Simulation summary

trigonal NbZrN (P3m1, #156)
functional: MACE-MPA-0 (machine-learned potential)
E_f: -1.03 eV per atom

NaInO2 (R-3m), -1.5% uniaxial strain along [0001]
functional: DFT (PBEsol)
incompressibility: 104 GPa

monoclinic AlBN2 (Cm, #8), -1% (001) biaxial strain
functional: DFT-LDA
theoretical band gap: 2.80 eV

Ti3CdC (Pm-3m)
functional: DFT (PBEsol)
density of electronic states g(E) within roughly 0.2 eV on either side of the Fermi level: 0.714 states/eV per atom
Hill shear modulus: 108.5 GPa
E_VRH: 264.8 GPa
C11: 336.2 GPa
C12: 68.26 GPa
C44: 94.27 GPa

shandite-type Ni3Sn2S2 (R-3m)
functional: PET-MAD-S 1.6 (machine-learned potential)
average volume per atom: 16.4 Å3/atom
experiment: volume 16.19 Å³/atom (diffraction)

hexagonal NbC (P-6m2, #187), lattice fixed to that of NbN
functional: MS2
density of electronic states g(E) within roughly 0.2 eV on either side of the Fermi level: 0.714 states/eV per atom
average band velocity magnitude at E_F: 4.117 10⁵ m/s

tetragonal RuO2 (P4_2/mnm, #136), (001) biaxial strain, ε_∥ = +3%, ε_⊥ = 0
functional: PW91
theoretical band gap: 0.00 eV
experiment: unstrained RuO2 (rutile, P42/mnm): band gap 0 eV (metallic, no gap)

cubic CdBa (Pm-3m, #221)
functional: DFT (PBEsol)
density of electronic states g(E) within roughly 0.2 eV on either side of the Fermi level: 0.707 states/eV per atom
average band velocity magnitude at E_F: 6.327 10⁵ m/s
intraband plasma frequency ω_p (isotropic average): 4.680 eV
mean ρ_0 × λ over crystal directions: 15.12 10⁻¹⁶ Ω m²

TiNiSi (F-43m), at 10 GPa
functional: PET-OMat-S (machine-learned potential)
directionally averaged lattice thermal conductivity κ_L at 300 K: 42.20 W/m·K
κ_l,avg (300 K, no isotope scattering): 47.92 W/m·K

tetragonal WTiGe2 (P4mm, #99)
functional: PET-MAD-S 1.6 (machine-learned potential)
C44: 68.60 GPa
polycrystalline Poisson's ratio ν (Hill average): 0.252
speed of sound (longitudinal, polycrystalline): 5.157 km s⁻¹
speed of sound (shear waves, polycrystal): 2.968 km s⁻¹
θ_D^el: 393.3 K

rocksalt ScAs
functional: r2SCAN meta-GGA
density of electronic states g(E) within roughly 0.2 eV on either side of the Fermi level: 0.109 states/eV per atom

tetragonal ordered AlP0.5As0.5 (P-4m2, #115), +1% (001) biaxial strain
functional: r2SCAN meta-GGA
conduction-band effective mass: 0.29 mₑ

cubic Na2Te (Fm-3m, #225), +1.6% uniaxial deformation along [110], cell otherwise fixed
functional: HSE06@PBE
theoretical band gap: 2.77 eV

cubic Li3As (Fm-3m, #225)
functional: DFT (PBEsol)
density: 2.833 g cm⁻³
average nearest-neighbor distance: 2.632 Å
a-axis lattice constant: 6.078 Å
mean bond length between the As site and its 8 nearest neighbours: 2.632 Å
experiment: a = 6.214 Å (powder X-ray diffraction); Li3As (hexagonal, P63/mmc): density 2.42 g/cm³ (calculated density)

tetragonal TaZr2C3 (I4/mmm, #139)
functional: DFT-LDA
average volume per atom: 11.8 Å3/atom

rock-salt SrS (Fm-3m), at 6 GPa
functional: PBEsol on HSE06 bands+SOC
one-third of the trace of the electron mobility tensor at 300 K: 82.97 cm²/(V s)
300 K hole mobility μ_p, avg. over crystal directions: 33.20 cm²/(V s)

cubic Al2RhLi (Fm-3m, #225)
functional: DFT-LDA
remark: without LO-TO splitting
highest Γ-point phonon frequency: 456 cm^-1

tetragonal Al2InP2Sb (I-4m2, #119)
functional: DFT (PBEsol)
average volume per atom: 24.8 Å3/atom

hexagonal LiO
functional: GW (G0W0@PBE)
theoretical band gap: 5.31 eV
experiment: optical gap 3.0 eV (powder, 295 K, UV/Vis diffuse reflectance)

zincblende CdS (F-43m, #216), +2.25% (110) biaxial strain
functional: PBEsol on HSE06 bands+SOC
one-third of the trace of the electron mobility tensor at 300 K: 377.1 cm²/(V s)
average in-plane electron mobility at 300 K (strain plane): 388.6 cm²/(V s)
out-of-plane electron mobility at 300 K under in-plane strain: 354.2 cm²/(V s)
300 K hole mobility μ_p, avg. over crystal directions: 44.22 cm²/(V s)
μ_h (strain-plane average, 300 K): 23.24 cm²/(V s)
component of the hole mobility tensor normal to the strained plane at 300 K: 86.19 cm²/(V s)
experiment: unstrained CdS (sphalerite, F-43m): electron mobility 20 cm²/(V s); unstrained CdS (wurtzite, P63mc): hole mobility 50 cm²/(V s) (300 K)

w-BN (P63mc), at 2.5 GPa
functional: r2SCAN meta-GGA
conduction-band effective mass: 0.40 mₑ

WC-type MoP, +3% (10-10) biaxial strain
functional: vdW-DF
average volume per atom: 15.8 Å3/atom
experiment: unstrained MoP (P-6m2): volume 14.35 Å³/atom (diffraction)

NaCl-type BaTe, at 2 gigapascals
functional: DFT (PBEsol)
a-axis lattice constant: 6.823 Å
density: 5.540 g cm⁻³
average nearest-neighbor distance: 3.411 Å
shortest Ba nearest-neighbour distance: 3.411 Å
d_max from Ba to its first coordination shell: 3.411 Å
volume change: -5.345 %
experiment: BaTe (Fm-3m) at ambient pressure: density 5.13 g/cm³ (298 K); BaTe (NaCl (B1) type, Fm-3m) at ambient pressure: a = 6.999 Å

hcp Ag
functional: DFT (PBEsol)
density of electronic states g(E) within roughly 0.2 eV on either side of the Fermi level: 0.278 states/eV per atom
average band velocity magnitude at E_F: 12.92 10⁵ m/s
Hill shear modulus: 35.21 GPa
E_VRH: 96.14 GPa
C11: 175.7 GPa
C12: 106.8 GPa
experiment: Ag (Fm-3m): shear modulus 29 GPa (polycrystal, cast block, average over directions, torsion); Ag (fcc, Fm-3m): Young's modulus 82.7 GPa

zinc-blende BP (F-43m)
functional: r2SCAN meta-GGA
conduction-band effective mass: 0.31 mₑ
experiment: electron mass 0.67 m_e (zincblende, 300 K)

ZB InP, -1% (001) biaxial strain
functional: PBE0@PBE
theoretical minimum direct band gap: 1.997 eV
experiment: unstrained InP (F-43m): band gap 1.35 eV (300 K)

tetragonal Os2LaSi2 (I4/mmm, #139)
functional: DFT (PBEsol)
remark: without LO-TO splitting
highest Γ-point phonon frequency: 400 cm^-1

cubic SnBaO3 (Pm-3m, #221)
functional: DFT (PBE)
average volume per atom: 14.6 Å3/atom
experiment: volume 13.87 Å³/atom (diffraction)

cubic YSe (Fm-3m, #225), lattice fixed to that of YS
functional: r2SCAN meta-GGA
density of electronic states g(E) within roughly 0.2 eV on either side of the Fermi level: 0.417 states/eV per atom
average band velocity magnitude at E_F: 9.811 10⁵ m/s

antifluorite Li2Se
functional: vdW-DF-C09
Hill shear modulus: 25.55 GPa
E_VRH: 59.83 GPa
C11: 64.12 GPa
C12: 13.37 GPa
C44: 25.67 GPa

CaC2-type LaC2, +2.4% (001) biaxial strain
functional: PET-OMat-S (machine-learned potential)
average volume per atom: 17.9 Å3/atom
experiment: unstrained LaC2 (I4/mmm): volume 16.95 Å³/atom (diffraction)

Pd (Fm-3m), at 10 GPa
functional: DFT (PBE)
theoretical band gap: 0.00 eV
experiment: Pd (Fm-3m) at ambient pressure: band gap 0 eV (a metal, no gap)